Calculated properties

- Li2PtO3 (lithium platinate) (C2/m), pressure: 5 GPa: BLYP theoretical band gap 2.1 eV; vs observed: Li2PtO3 (C2/m) at ambient pressure: band gap = 2.3 eV (UV-visible reflectance)
- CaIrGaZn (R3m): DFT-LDA theoretical band gap 0.0 eV